First-principles data

formula & space group & system & experiment & theory & remark & result \\
\hline
HfTi2N3 & P-3m1 & - & - & SevenNet-0 (machine-learned potential) & - & elastic stiffness constant C44 167.7 GPa; Hill-averaged Poisson ratio 0.316; longitudinal sound velocity vl (polycrystalline) 7.149 km s⁻¹; polycrystalline shear wave velocity 3.710 km s⁻¹; θD from the mean sound velocity 567.7 K \\
CrB-type calcium monosilicide & - & - & CaSi (Cmcm): highest zone-centre phonon = 355.9 cm⁻¹ (film, micro-Raman at room temperature) & PET-OMAD-S (machine-learned potential) & without LO-TO splitting & highest-frequency Γ mode without LO–TO splitting 381 cm^-1 \\
RuNi & R-3m, No. 166 & - & - & MACE-MPA-0 (machine-learned potential) & - & mean atomic volume 12.6 Å³/atom \\
γ-titanium aluminide & - & +3% biaxial strain parallel to (001) & - & revPBE & without LO-TO splitting & highest-frequency Γ mode without LO–TO splitting 301 cm^-1 \\
2H-silicon carbide & P63mc, No. 186 & -0.75% biaxial strain parallel to (10-10) & unstrained SiC (2H, P63mc): band gap = 3.2 eV & HSE06@PBE & - & calculated Eg 3.18 eV \\
ordered Mg0.5Zn0.5O & P4/mmm, No. 123 & shear strain of +1.5% between the [001] and [100] directions & - & rigid-ion Morse (force field) & - & E_strain 0.743 meV/atom; shear stress 1.709 GPa \\
ReGa2 & P63/mmc, No. 194 & - & - & LDA & - & calculated Eg 0.00 eV \\
CaPd2Si2 & I4/mmm, No. 139 & constrained to the CaPd2As2 lattice & - & r2SCAN & - & near-Fermi-level density of states (DOS, window half-width ≈ 0.2 eV) 0.504 states/eV per atom \\
α-tin & Fd-3m, No. 227 & - & - & PBE & - & near-Fermi-level density of states (DOS, window half-width ≈ 0.2 eV) 0.093 states/eV per atom \\
W2NbC3 & P-6m2, No. 187 & - & - & r2SCAN & without LO-TO splitting & highest-frequency Γ mode without LO–TO splitting 714 cm^-1 \\
TiSiC2 & P3m1, No. 156 & - & - & PBEsol & - & elastic stiffness constant C13 135.9 GPa; elastic stiffness constant C33 192.2 GPa; elastic stiffness constant C44 70.82 GPa; Hill-averaged Poisson ratio 0.311; longitudinal sound velocity vl (polycrystalline) 8.869 km s⁻¹; polycrystalline shear wave velocity 4.646 km s⁻¹ \\
W2Si3 & I4/mmm & - & - & r2SCAN & - & ΔEf -0.06 eV per atom \\
boron phosphide & P-6m2, No. 187 & - & - & LDA & doubtful & directionally averaged hole effective mass (harmonic mean) 0.314 m0 \\
Mg3NF3 & Pm-3m, No. 221 & +2.4% biaxial strain parallel to (111) & - & GW (G₀W₀@PBE) & - & calculated Eg 5.96 eV \\
MgAlSi & P4/nmm, No. 129 & - & - & r2SCAN & - & near-Fermi-level density of states (DOS, window half-width ≈ 0.2 eV) 0.346 states/eV per atom; isotropically averaged Drude plasma energy 6.988 eV; in-plane Drude plasma frequency 7.842 eV; ωp ∥ c 4.849 eV; ρ × λ (directional average) 10.48 10⁻¹⁶ Ω m²; in-plane ρ0 × λ (⊥ c) 8.565 10⁻¹⁶ Ω m² \\
ScAuC & P63mc, No. 186 & - & - & LAK & - & effective mass of electrons 0.33 m0 \\
potassium bromate & R3m, No. 160 & - & - & PBEsol & - & calculated Eg 3.51 eV \\
SrAl2Ga2 & P-3m1 & - & - & PET-MAD-S 1.6 (machine-learned potential) & - & ΔEf -0.25 eV per atom \\
antifluorite lithium oxide & - & -1% biaxial strain parallel to (001) & - & HSE06@PBE & - & calculated min. direct gap 7.272 eV \\
potassium tantalate & Pm-3m, No. 221 & -3.6% biaxial strain parallel to (001) & unstrained KTaO3 (Pm-3m): smallest direct gap = 4.35 eV (single crystal, spectroscopic ellipsometry) & HSE06@PBE & - & calculated min. direct gap 4.558 eV \\
ordered Sc0.5In0.5N & P4/mmm, No. 123 & - & - & PBEsol & - & VRH shear modulus G 121.1 GPa; E_Hill 301.0 GPa; elastic stiffness constant C11 383.8 GPa; elastic stiffness constant C12 82.56 GPa; elastic stiffness constant C13 128.0 GPa \\
2H-tin disulfide & - & +2% biaxial strain parallel to (0001) & - & PBE+D3 & - & mean atomic volume 23.7 Å³/atom \\
Sn3STe2 & P-3m1, No. 164 & - & - & PBE & - & mean atomic volume 29.8 Å³/atom \\
AlCu3 & P-6m2, No. 187 & - & - & RPBE & - & mean atomic volume 13.2 Å³/atom \\
cadmium telluride & - & under 3 GPa pressure & CdTe (F-43m) at ambient pressure: band gap = 1.56 eV (0 K) & PW91 & - & calculated min. direct gap 0.894 eV \\
B1 barium selenide & - & under 1.5 GPa pressure & BaSe (Fm-3m) at ambient pressure: volume = 35.94 Å³/atom (diffraction) & PBEsol & - & mean atomic volume 33.9 Å³/atom \\
tantalum phosphide & P-6m2, No. 187 & - & - & LDA & - & near-Fermi-level density of states (DOS, window half-width ≈ 0.2 eV) 0.147 states/eV per atom \\
B2 AuLu & Pm-3m, No. 221 & - & - & PBEsol & without LO-TO splitting & highest-frequency Γ mode without LO–TO splitting 90 cm^-1 \\
Ca3GeP & Pm-3m & - & - & r2SCAN & - & Hill-averaged Poisson ratio 0.240; longitudinal sound velocity vl (polycrystalline) 5.418 km s⁻¹; polycrystalline shear wave velocity 3.167 km s⁻¹; θD from the mean sound velocity 333.1 K \\
delafossite CuAlO2 & R-3m & +0.5% biaxial strain in the (0001) plane & unstrained CuAlO2 (R-3m): volume = 10.04 Å³/atom (diffraction) & PBEsol & - & mean atomic volume 10.0 Å³/atom \\
GaAl2Sb2As & I-4m2, No. 119 & - & - & PET-MAD-S 1.6 (machine-learned potential) & - & ΔEf -0.34 eV per atom \\
LiBaF3 & Pm-3m & - & - & PET-MAD-S 1.6 (machine-learned potential) & - & ΔEf -3.84 eV per atom \\